Formula, Space group, Case, Functional, Remark, Result, expt.
GeSb2S4, R3m, uniaxial [0001] strain of +0.5%, PW91, doubtful: the gap is so narrow that the bands may be crossed or inverted, calculated band gap Eg 0.1 eV, -
ScGa2AlO6, R3, +3.6% shear deformation between [11-20] and [1-100], MACE-MPA-0 (machine-learned potential), -, strain energy 3.847 meV/atom; stress in shear 3.388 GPa, -
Tl3Ge, P63/mmc, -, DFT (LDA), doubtful, electronic density of states near the Fermi level (within about 0.2 eV) 0.548 states/eV per atom, -
SnSe, -, "sheet, on the lattice of GeSe", DFT-PBEsol, -, E_vac − E_CBM 3.2 eV, -
InGaN2, P-4m2, +4.5% uniaxial strain along [001], DFT-PBEsol, without LO-TO splitting, maximum zone-center phonon frequency (no LO-TO splitting) 612 cm-1, -
NiCu4, R-3m, "+2.4% uniaxial strain along [0001], other dimensions held", PET-OMat-S (machine-learned potential), -, strain energy 5.296 meV/atom; σ_uniaxial (tensile > 0) 5.944 GPa, -
zinc-blende GaN, F-43m, at 4 GPa, GW (G₀W₀@PBE), -, calculated band gap Eg 2.8 eV, "GaN (zincblende, F-43m) at ambient pressure: band gap 3.3 eV (0 K)"
rock-salt VC, Fm-3m, -, DFT-PBE, -, cell volume per atom 9 Å3/atom, volume 9.14 Å³/atom (diffraction)
β′-NbRu, -, -, DFT-PBE, -, cell volume per atom 16 Å3/atom, volume 15.21 Å³/atom (diffraction)
ZnSnP2, Aem2, -, SevenNet-0+D3(BJ) (machine-learned potential), -, relative energy E_rel (reference: I-42d ordering) 26.37 meV/atom, -
AlGaN2, P3m1, -, DFT-PBEsol, -, polycrystalline shear modulus in the Voigt-Reuss-Hill approximation 112.9 GPa; polycrystalline Young's modulus (Hill) 284.2 GPa; stiffness matrix element C11 363.2 GPa; stiffness matrix element C12 132.6 GPa; stiffness matrix element C13 97.77 GPa, -
Zn2SSe, P3m1, uniaxial [11-20] strain of -1.5%, DFT (r2SCAN), -, mean transverse normal strain 0.429 %, -